Crystal & Space group & Case & Method & Remark & Calculated E$_{gap}$ [eV] & expt. \\
\hline
WSe$_{2}$ & - & 2D form & HSE06@PBE & doubtful: the step to a band edge, which was taken from another method's bands, may not hold here & 2.20 & - \\
cubic CrFe & Pm$\bar{3}$m & (1,1) superlattice & GGA-PBEsol & - & 0.00 & - \\
wurtzite InSb & - & - & LDA & - & 0.00 & InSb (F-43m): band gap = 0.16 eV \\
InGa3As4 & Pmm2 & - & GGA-PBEsol & doubtful: the gap is so narrow that the bands may be crossed or inverted & 0.08 & In0.25Ga0.75As (alloy, F-43m): band gap = 1.18 eV (film, strained on GaAs, optical measurement) \\